## Ca2CdSeO6 (Fm-3m)
r²SCANh results
volume: 12.2 Å^3/atom

## Ga3Se3S (R-3m)
HSE06 results
theoretical bandgap: 0.00 eV

## In3AlSbP2As (Ima2), -1% (001) biaxial strain
HSE06 results
volume: 26.8 Å^3/atom

## Mn3AuN (P-4m2), -3% (110) biaxial strain
GGA-PBEsol results
electronic density of states near the Fermi level (within about 0.4 eV): 0.838 states/eV per atom
largest local magnetic moment (spin contribution): 2.822 Bohr magnetons
strain energy: 19.14 meV atom⁻¹
average of the two in-plane principal stresses (tension taken as positive): -9.300 GPa

## Cu9In2Ge (P4/mmm)
optB88-vdW results
electronic density of states near the Fermi level (within about 0.4 eV): 0.304 states/eV per atom

## HfS3 (P21/m)
GLLB-SC results
theoretical Eg^dir: 2.084 eV
measured: HfS3 (monoclinic ZrSe3-type, P21/m): smallest direct gap = 2.3 eV (nanostructure, UV-vis-NIR absorption)

## Sr2Pd4As3 (I-4m2), P = 2 GPa
SevenNet-l3i5 (machine-learned potential) results
volume: 21.0 Å^3/atom

## tetragonal BaTiO3
HSE06 results
theoretical bandgap: 3.35 eV
measured: band gap = 3.3 eV (perovskite, approximate)

## PdAuSi4 (P4/mmm)
PET-OMat-S (machine-learned potential) results
remark: doubtful: the cell is unstable against strain in DFT
elastic tensor component C44: 4.31 GPa
polycrystalline Poisson's ratio ν (Hill average): 0.464
longitudinal acoustic velocity (polycrystalline average): 4.549 km s⁻¹
shear sound speed (polycrystalline): 1.177 km s⁻¹
Debye temperature ΘD from the average sound velocity: 154.3 K

## Mn2B (I4/mcm), +1.5% (001) biaxial strain
MACE-MPA-0 (machine-learned potential) results
volume: 9.0 Å^3/atom
measured: unstrained Mn2B (I4/mcm): volume = 9.29 Å³/atom (diffraction)

## Y12AlSn3 (P4/mmm), in the La12AlSn3 lattice
BEEF-vdW results
electronic density of states near the Fermi level (within about 0.4 eV): 1.481 states/eV per atom

## Na2TiN2 (P-3m1)
GGA-PBEsol results
formation enthalpy: -0.66 eV atom⁻¹

## BaAuGe3 (I4mm)
r²SCAN results
ρ: 8.078 g/cm3
average nearest-neighbor distance: 2.792 angstrom
cell length a: 4.689 angstrom
length of lattice vector c: 10.33 angstrom
⟨d⟩ from the Au site to its 5 NNs: 2.626 angstrom

## cubic RbMnCl3
r²SCAN results
cell length a: 5.029 angstrom
ρ: 3.222 g/cm3
average nearest-neighbor distance: 2.723 angstrom
measured: a = 5.058 Å (cubic perovskite, high-pressure phase quenched to ambient conditions); RbMnCl3 (hexagonal, hexagonal BaTiO3 type, P63/mmc): density = 3.09 g/cm³ (pycnometry)

## PtNb2S6 (C2/m), at 1.5 GPa
rev-vdW-DF2 results
electronic density of states near the Fermi level (within about 0.2 eV): 0.159 states/eV per atom

## MoPd5 (Cmmm)
r²SCAN+rVV10 results
electronic density of states near the Fermi level (within about 0.2 eV): 0.798 states/eV per atom

## Ag2HgSnTe4 (Fmm2)
r²SCAN results
volume: 34.0 Å^3/atom

## Y2S3 (Fddd), -2% (001) biaxial strain
r²SCAN results
theoretical Eg^dir: 2.093 eV
measured: unstrained Y2S3 (monoclinic, P21/m): band gap = 2.58 eV

## Mo4Ag3 (Fmmm)
GGA-PBEsol results
electronic density of states near the Fermi level (within about 0.2 eV): 0.736 states/eV per atom
Hill shear modulus: 50.96 GPa
VRH Young's modulus: 141.0 GPa
polycrystalline Poisson's ratio ν (Hill average): 0.383
longitudinal acoustic velocity (polycrystalline average): 5.025 km s⁻¹
shear sound speed (polycrystalline): 2.188 km s⁻¹

## K5H4Br (R-3m)
GGA-PBEsol results
median optical transition energy: 6.712 eV

## NaLuTe2 (P6_3/mmc)
HSE06 results
theoretical Eg^dir: 2.740 eV
Hill shear modulus: 13.95 GPa
VRH Young's modulus: 36.58 GPa
elastic tensor component C11: 66.81 GPa
elastic tensor component C12: 18.61 GPa
elastic tensor component C13: 15.93 GPa

## TiPt3Ag2 (Cmmm)
GGA-PBEsol results
lowest optical phonon frequency at Γ (imaginary shown as negative): 91.59 1/cm

## LiAg2TaSe4 (I-4), -3% axial strain in the [100] direction
PET-OMat-S+D3(BJ) (machine-learned potential) results
volume: 25.1 Å^3/atom

## Ca2AuO2I (R-3m)
r²SCAN results
theoretical bandgap: 2.57 eV

## YCoNi3Sn6 (Cm)
HSE06 results
electronic density of states near the Fermi level (within about 0.4 eV): 0.377 states/eV per atom

## Hg4STe3 (P-43m)
r²SCAN results
cell length a: 6.421 angstrom
ρ: 7.634 g/cm3
average nearest-neighbor distance: 2.706 angstrom
minimum first-shell distance around S: 2.628 angstrom
longest S bond length in the first coordination shell: 2.628 angstrom

## Mn2Mo3Pt2Ni3 (P4/mmm), (110) in-plane biaxial strain of +2%, no out-of-plane cell relaxation
GGA-PBEsol results
electronic density of states near the Fermi level (within about 0.2 eV): 0.860 states/eV per atom
degree of spin polarisation around EF: -6.11 %
strain energy: 15.35 meV atom⁻¹
average of the two in-plane principal stresses (tension taken as positive): 8.809 GPa

## Y6PdIn2 (P-62m)
MACE-MPA-0 (machine-learned potential) results
volume: 28.4 Å^3/atom

## Nb2Ru (I4/mmm)
r²SCAN+rVV10 results
electronic density of states near the Fermi level (within about 0.2 eV): 0.863 states/eV per atom
average vF: 4.066 10⁵ m/s

## GeBi2Se4 (R-3m), -1.6% (0001) biaxial strain
PET-OMat-S (machine-learned potential) results
volume: 26.2 Å^3/atom

## Ga4NAsSb2 (P3m1)
r²SCAN results
cell length a: 3.983 angstrom
length of lattice vector c: 13.28 angstrom
ρ: 5.564 g/cm3
average nearest-neighbor distance: 2.336 angstrom

## In7PAs2Sb4 (R3m)
PET-OMAD-S (machine-learned potential) results
formation enthalpy: -0.10 eV atom⁻¹